At the r2SCAN+rVV10 level, YRh2 (Fd-3m) shows a formation energy of -0.76 eV per atom. Experiment gives it a formation enthalpy of -196.2 kJ/mol (powder, direct synthesis calorimetry at 1473 K). At the PBE+D3 level, HoN (Fm-3m) (remark: 4f levels left out) shows a theoretical band gap of 0.00 eV. In the lab, HoN (Fm-3m) shows a smallest direct gap of 1.48 eV (film, optical spectroscopy). According to CAM-B3LYP, spinel MnFe2O4 (Fd-3m) (on the r2SCAN+U structure) has a theoretical band gap of 4.43 eV. Measurements on MnFe2O4 (Fd-3m) find a band gap of 1.5 eV (nanostructure, 6 nm, diffuse reflectance). At the DFT (r2SCAN) level, Ti2AlC MAX phase (No. 194) shows a net magnetic moment of 0.00 μB per atom. At the DFT (r2SCAN) level, Lu5Si3 (No. 193) shows a volume of 22.2 Å³ per atom. As measured, it has a volume of 22.35 Å³/atom (diffraction). At the DFT (r2SCAN) level, cubic SrGeO3 (structure from r2SCAN with the rVV10 vdW correction) shows an electronic permittivity of 4.24. At the r2SCAN+D4 level, Yb2Ni12P7 (P-6) shows a net magnetic moment of 0.00 μB per atom. At the RPBE level, gillespite (BaFeSi4O10) shows a formation energy of -2.48 eV per atom.